| compound | space group | method | remark | formation energy from the elements [eV/atom] | measured |
|---|---|---|---|---|---|
| C2H4Sb4 | P21/c, monoclinic | r2SCAN+rVV10 | doubtful: it includes the strain energy of another functional's geometry | 0.70 | - |
| RbK2Cu3As2 | R-3m, rhombohedral | LDA | doubtful: it includes the strain energy of another functional's geometry | -0.27 | - |
| Hg6S2Se3Te | Pm, monoclinic | PBEsol | - | -0.17 | - |
| tin diselenide | I4/mcm, tetragonal | RPA@r2SCAN | - | -0.24 | SnSe2 (P-3m1): formation enthalpy = -120 kJ/mol (298 K, thermochemical tables) |
| In2TiSe3 | P21/m | rev-vdW-DF2 | - | -0.72 | - |
| Au3AsS4 | I-42m, tetragonal | r²SCAN | - | 0.09 | - |
| Cr2AlN | P63/mmc, hexagonal | PET-OMat-S (machine-learned potential) | - | -0.39 | - |
| Sn4Pb2S3Te3 | P2/m, monoclinic | r²SCAN | - | -0.33 | - |
| InBiS2 | C2/c, monoclinic | mBEEF | doubtful: it includes the strain energy of another functional's geometry | -0.40 | - |
| CoAu2CuGe2 | Immm | SOGGA | doubtful: it includes the strain energy of another functional's geometry | -0.01 | - |
| Mg2CdZnTe4 | C2 | r²SCAN | - | -0.80 | - |
| WNb | Cmme, orthorhombic | PET-OMAD-S (machine-learned potential) | - | -0.01 | - |